DFT-PBEsol predicts that the (11-20) surface of hexagonal W<sub>2</sub>TaC<sub>3</sub> [P-6m2] (8.8 Å thin film) has a work function of 4.53 eV.
DFT-PBE gives tetragonal Ni<sub>2</sub>HfSi<sub>2</sub> [I4/mmm] a lattice constant a of 3.752 Å, a lattice constant c of 9.689 Å, a density of 8.570 g/cm³, a mean distance to the nearest neighbour of 2.391 Å and a shortest distance between two atoms of 2.266 Å.
PBE+D3 gives a two-dimensional structure of trigonal SnSSe [P3m1] (3L) (remark: doubtful) an ionization potential of 5.97 eV.
HSE06@PBE gives the (11-20) surface of trigonal PdNa<sub>2</sub>C<sub>2</sub> [P-3m1] (8.9 Å thin film) a calculated smallest direct gap of 1.653 eV. Experiment gives bulk PdNa2C2 (P-3m1) a smallest direct gap of 2.09 eV (powder, diffuse reflectance).
DFT-PBE gives the (010) surface of monoclinic TiSc<sub>2</sub>SiO<sub>7</sub> [Cm] (8.8 Å thin film) an ionization potential of 6.39 eV.
DFT-PBEsol predicts that a two-dimensional structure of Ga<sub>4</sub>In<sub>7</sub>AlTe<sub>2</sub>Se<sub>10</sub> (remark: doubtful) has an electron affinity of 4.29 eV.
DFT-PBEsol gives Ga3V3N8 [P-6] a lattice constant a of 8.137 Å and a lattice constant c of 3.134 Å.
DFT-PBEsol predicts that the (11-20) surface of trigonal SiSn [P3m1] (H-terminated 6.4 Å slab) has a distance between the film's outermost nuclei other than H of 4.202 Å and a shortest distance between two atoms other than H of 2.334 Å.